Calculations on rock-salt stannous telluride (space group Fm3̄m) with PET-OMat-S (machine-learned potential) yield a V/N of 32.8 Å³ per atom. Experiment gives it a volume of 31.11 Å³/atom (diffraction). Calculations on a free-standing 2D crystal of SnS₂ (stannic sulfide) with GGA-PBEsol yield a ΔH_f of -0.43 eV/atom. Calculations on GaS (gallium monosulfide) (space group P6₃mc) with revTPSS (remark: doubtful: it includes the strain energy of another functional's geometry) yield a ΔH_f of -0.64 eV/atom. In the lab, GaS (P63/mmc) shows a formation enthalpy of -196 kJ/mol. With GGA-PBEsol, we obtain for BaSrRu2O6 (space group Pmma) (Pmma order with 67% unlike pairs) a configurational energy (Imm2 ordering taken as zero) of 13.60 meV per atom. With revPBE, we obtain for Ru₅Co₃Ni₂ (space group Cmmm) (remark: doubtful: it includes the strain energy of another functional's geometry) a ΔH_f of 0.18 eV/atom. Calculations on CsPt2Te3 (space group R-3m) with HSE06@PBE yield a calculated E_gap of 1.06 eV. With vdW-DF-C09, we obtain for Pb₂TiHfO₆ (space group P4mm) an effective mass of electrons of 0.77 m_0. With HSE06@PBE, we obtain for a sheet of W3MoS7Te (+2.4% biaxial strain in its plane) a calculated E_gap of 1.60 eV. With GGA-PBE, we obtain for CaZn₅O₆ (space group P4̄m2) a directionally averaged hole effective mass (harmonic mean) of 1.706 m_0. With GGA-PBE, we obtain for Ag₂PdH₄ (space group I4/mmm) a V/N of 10.9 Å³ per atom. With rVV10, we obtain for Ge₂C₃ (space group R3m) (at a pressure of 2 GPa) (remark: doubtful) a density of states N(E) averaged over approximately E_F ± 0.2 eV of 0.157 states/eV per atom. With PET-MAD-S 1.6 (machine-learned potential), we obtain for NiAs-type SnCu (space group P6₃/mmc) a lowest zone-centre optic mode frequency (negative when imaginary) of 101.2 1/cm.